Computed values

Task: estimate the SCAN+rVV10 result for Mg2BiSbO6 (R-3).
Answer: computed minimum direct band gap 3.527 eV

Task: estimate the PBEsol result for Ge$_{5}$SSe$_{3}$Te (R3m) (remark: doubtful: it relaxed to a cell whose proportions differ from the given one's by over 8%).
Answer: mean atomic volume 22.2 Å³ per atom

Task: estimate the r2SCAN result for monoclinic Li₃LuAs₂ (C2/m).
Answer: mean atomic volume 16.8 Å³ per atom

Q: What does HSE06 give for the Mg-Zr-Rh compound Mg$_{3}$ZrRh$_{4}$ (R-3m)?
A: The DOS near E$_{F}$ (about ±0.2 eV) is 0.316 states/eV per atom.

Task: estimate the AFQMC result for BrHIn (C2/m).
Answer: cohesive energy 2.615 eV atom⁻¹

Task: estimate the LDA result for β-tin Ge (I41/amd).
Answer: mean atomic volume 18.0 Å³ per atom
As measured, Ge (Fd-3m) has a volume of 22.63 Å³/atom (298 K, diffraction).

Q: What does GW (G₀W₀@HSE06) give for SSeSi (Ima2)?
A: The computed bandgap energy is 4.58 eV.

Q: What does SevenNet-l3i5 (machine-learned potential) give for Ba$_{2}$MgCaSe$_{4}$ (barium magnesium calcium selenide) (P2/m) (remark: without LO-TO splitting)?
A: The highest phonon wavenumber at q = 0 (without LO–TO splitting) is 195 cm^-1.

Task: estimate the HSE06 result for the Mg-Y-Al-In compound Mg$_{3}$Y$_{6}$Al$_{2}$In (Immm) (+1.5% shear strain between [010] and [001]).
Answer: computed bandgap energy 0.00 eV

Q: What does optB88-vdW give for the Y-Hf-Ti-Ir compound YHfTiIr$_{2}$ (F222)?
A: The DOS near E$_{F}$ (about ±0.4 eV) is 0.851 states/eV per atom and the formation energy referenced to the I4/mmm phases of YTi$_{2}$Ir$_{2}$ and YHf$_{2}$Ir$_{2}$ is 16.15 meV atom⁻¹.

Q: What does r2SCAN give for the Ta-Nb-Mo compound TaNbMo$_{6}$ (P4/mmm) (+1% biaxial strain in the (100) plane)?
A: The mean atomic volume is 16.3 Å³ per atom.

Q: What does SevenNet-l3i5 (machine-learned potential) give for HfK$_{2}$Se$_{3}$SnTe (Pm)?
A: The transverse sound velocity v$_{t}$ of the polycrystalline aggregate is 1.667 km s⁻¹ and the Debye temperature (elastic) is 176.6 K.

Q: What does r2SCAN give for AsBaISr (R3m) (-1.6% biaxial strain in the (11-20) plane)?
A: The mean atomic volume is 38.3 Å³ per atom.

Task: estimate the PBEsol result for Al$_{3}$AsInSb$_{3}$ (Cm).
Answer: mean atomic volume 28.7 Å³ per atom

Q: What does HSE06 give for BaPb$_{2}$V$_{6}$O$_{18}$ (barium lead vanadium oxide) (C2) (+4.5% shear strain between [001] and [010]) (remark: without LO-TO splitting)?
A: The highest phonon wavenumber at q = 0 (without LO–TO splitting) is 1022 cm^-1.

Q: What does r2SCAN give for the La-In compound La$_{5}$In (P4/mmm)?
A: The DOS near E$_{F}$ (about ±0.2 eV) is 1.391 states/eV per atom, the Hill-averaged shear modulus G$_{H}$ is 12.36 GPa, the modulus of elasticity (Hill average) is 32.05 GPa, the single-crystal elastic constant C11 is 43.35 GPa, the single-crystal elastic constant C12 is 11.78 GPa and the single-crystal elastic constant C13 is 24.08 GPa.

Task: estimate the TM result for Y2Si3 (Fdd2) (on the lattice of Sc2Si3).
Answer: computed bandgap energy 0.00 eV

Q: What does r2SCAN give for Al$_{2}$In$_{2}$N$_{3}$Sb (Pm) (+1.5% biaxial strain in the (100) plane) (remark: without LO-TO splitting)?
A: The highest phonon wavenumber at q = 0 (without LO–TO splitting) is 699 cm^-1.

Task: estimate the PBEsol result for the Sc-Mn-Fe-Co compound ScMnFe$_{3}$Co (R3m).
Answer: net magnetic moment μ 1.66 Bohr magnetons per atom

Task: estimate the DD-r2SCANH result for KSnAlF$_{6}$ (potassium tin aluminum fluoride) (P1).
Answer: computed bandgap energy 8.19 eV

Q: What does r2SCAN+D3(BJ)-ATM give for MgHg$_{2}$Zn$_{3}$S$_{6}$ (magnesium mercury zinc sulfide) (P3m1)?
A: The computed bandgap energy is 1.26 eV.

Task: estimate the r2SCAN+SOC result for Cu3Sb (P63/mmc).
Answer: DOS near E$_{F}$ (about ±0.2 eV) 0.252 states/eV per atom

Q: What does r2SCAN give for Sr$_{2}$HfSnO$_{6}$ (strontium hafnium tin oxide) (C2/m)?
A: The wavenumber of the lowest-lying optical phonon at the Brillouin zone centre (negative if imaginary) is 65.32 cm^-1, the relative permittivity ε$_{r}$ (electronic contribution, averaged over directions) is 3.931 and the long-wavelength refractive index n$_{∞}$ averaged over polarisation directions is 1.983.

Task: estimate the WC result for Mg$_{3}$CdS$_{4}$ (magnesium cadmium sulfide) (P-43m) (remark: doubtful: it includes the strain energy of another functional's geometry).
Answer: formation energy referenced to the F-43m phases of MgS and CdS -0.769 meV atom⁻¹